First-principles data

When BaAgGe (#194) is calculated with r²SCAN, the bulk modulus is 46 GPa.

When NbW3 (#225) is calculated with r²SCAN, the bulk modulus is 284 GPa.

When SrGa4 (#139) is calculated with r²SCAN, the bulk modulus is 58 GPa.

When thortveitite-type Cd2As2O7 is calculated with r²SCAN, the bulk modulus is 105 GPa.

When CsTe4Se2 (P1) is calculated with r²SCAN+rVV10, the bulk modulus is 14 GPa.

We ran r²SCAN on MgCdTe2 (#115) and found that its bulk modulus is 39 GPa.

We ran r²SCAN on Ag3Al5 (#8) and found that its bulk modulus is 101 GPa.

When alpha-NbO2 is calculated with r²SCAN, the bulk modulus is 237 GPa. Experimentally, it has a bulk modulus of 236 GPa (distorted rutile (alpha), single crystal, ultrasonic measurements).

We ran r²SCAN on Y2TeS2 (#71) and found that its bulk modulus is 51 GPa.

When CuFeV4O12 (#5) is calculated with r²SCAN+U, the bulk modulus is 68 GPa.

We ran r²SCAN on Mg6GeO8 (#225) and found that its bulk modulus is 151 GPa.

When Y2MgAg3 (#164) is calculated with r²SCAN, the bulk modulus is 70 GPa.

We ran r²SCAN on Cr4Ga2CN (#164) and found that its bulk modulus is 143 GPa.

When CsBiMo2O8 (#13) is calculated with r²SCAN, the bulk modulus is 37 GPa.

We ran r²SCAN+rVV10 on Ca2Ni2Cu (#71) and found that its bulk modulus is 72 GPa.

We ran r²SCAN+D4 on Sb8Se3 (#166) and found that its bulk modulus is 35 GPa.